HfWO5 [C2], +2.4% biaxial strain in the (100) plane by HSE06@PBE → theoretical smallest direct gap 4.144 eV
AlCsO2 [Fd-3m, #227] by GGA-PBEsol → theoretical smallest direct gap 4.379 eV
SrCl2 [Pnnm, #58] by r2SCAN meta-GGA → theoretical smallest direct gap 6.070 eV [experiment: SrCl2 (Fm-3m): band gap 7.5 eV (Cl K and L2)]
AuInS3 [Cc, #9], +1.5% biaxial strain in the (001) plane by HSE06@PBE → theoretical smallest direct gap 2.436 eV
rutile-type ZrO2 by PBE0@PBE → theoretical smallest direct gap 6.293 eV [experiment: ZrO2 (monoclinic, P21/c): smallest direct gap 5.3 eV (electron energy loss spectroscopy)]
GaBS2 [P-6m2, #187] by HSE06@PBE → theoretical smallest direct gap 3.460 eV
MoW3O12 [Cm, #8], at 2.5 GPa by HSE06@PBE → theoretical smallest direct gap 2.764 eV
SnSi5C6 [Cm, #8], +2.4% biaxial strain in the (001) plane by r2SCAN meta-GGA → theoretical smallest direct gap 1.524 eV
CdZn3S2SeTe [Cm, #8], +1.5% biaxial strain in the (001) plane by HSE06@PBE → theoretical smallest direct gap 1.268 eV
TiLi2O3 [C2/c, #15], -2.4% biaxial strain in the (001) plane by HSE06 hybrid DFT → theoretical smallest direct gap 3.977 eV
BiCuAsCl [R3m, #160], at 4 GPa by PBE+D3(BJ) → theoretical smallest direct gap 0.967 eV
Ge2SnTiO6 [P4/mmm, #123] by GGA-PBE → theoretical smallest direct gap 1.874 eV
AlGaN2 [R3m, #160], +6.75% shear strain between [11-20] and [1-100] by GW (G₀W₀@PBE) → theoretical smallest direct gap 3.771 eV
Sn2SSe3 [P3m1, #156] by DFT-LDA → theoretical smallest direct gap 0.500 eV
CSiO4 [P63] by GGA-PBEsol → theoretical smallest direct gap 6.208 eV
tetragonal TiCaO3 perovskite by TPSS → theoretical smallest direct gap 2.428 eV [experiment: TiCaO3 (orthorhombic perovskite, Pnma): smallest direct gap 3.5 eV (Gamma-Gamma, approximate)]
NbLuN2Br2, ultrathin sheet by HSE06 hybrid DFT → theoretical smallest direct gap 1.664 eV
PbZrSr2O6 [P4/mmm, #123] by HSE06@PBE → theoretical smallest direct gap 3.422 eV
Pt2CsS3 [R-3m, #166] by DFT-LDA → theoretical smallest direct gap 1.230 eV
Ge2Si3C5 [R3m, #160] by GGA-PBEsol → theoretical smallest direct gap 2.945 eV
Hg2Zn2Se3Te [Pm, #6], -2.4% uniaxial strain along [100] by r2SCAN meta-GGA (remark: doubtful: the gap is so narrow that the bands may be crossed or inverted) → theoretical smallest direct gap 0.082 eV
Ga3InS4 [P3m1, #156] by HSE06@PBE → theoretical smallest direct gap 2.110 eV
TiZrO4 [I-4m2, #119] by GGA-PBEsol → theoretical smallest direct gap 2.543 eV [experiment: TiZrO4 (alloy, Pbcn): band gap 3.65 eV (diffuse reflectance at room temperature)]
Hf3Na2Cl8 [R3m, #160], +1.5% biaxial strain in the (11-20) plane by GGA-PBEsol → theoretical smallest direct gap 0.419 eV
GaIn3Se3S [P3m1, #156], at 4 GPa by HSEsol → theoretical smallest direct gap 1.383 eV
PtPd3Se4S4 [P-1, #2], -1.5% biaxial strain in the (001) plane by HSE06 hybrid DFT → theoretical smallest direct gap 1.672 eV
4H-SiC by HSE06 hybrid DFT → theoretical smallest direct gap 4.522 eV [experiment: SiC (3C, F-43m): smallest direct gap 6.0 eV (298 K)]
In3AlGa2P3As3 [P31m], -0.5% biaxial strain in the (0001) plane by HSEsol → theoretical smallest direct gap 0.622 eV
GaSc2N3 [P4/mmm, #123], on the lattice of Sc2AlN3 by r2SCAN meta-GGA → theoretical smallest direct gap 0.580 eV
rhombohedral TiBaO3 by r2SCAN meta-GGA → theoretical smallest direct gap 3.193 eV [experiment: TiBaO3 (tetragonal, P4mm): smallest direct gap 3.05 eV (single crystal, 298 K, from k^2 extrapolation, optical absorption edge)]
B2 RbBr, +2.25% uniaxial strain along [110], other dimensions held by PW91 → theoretical smallest direct gap 4.249 eV [experiment: unstrained RbBr (Fm-3m): band gap 7.5 eV (at an uncertain temperature)]
CuP2BiSe6 [P-31c, #163], -0.75% uniaxial strain along [11-20] by GLLB-SC → theoretical smallest direct gap 1.777 eV [experiment: unstrained CuP2BiSe6 (P-31c): band gap 1.2 eV (powder, 295 K, diffuse reflectance)]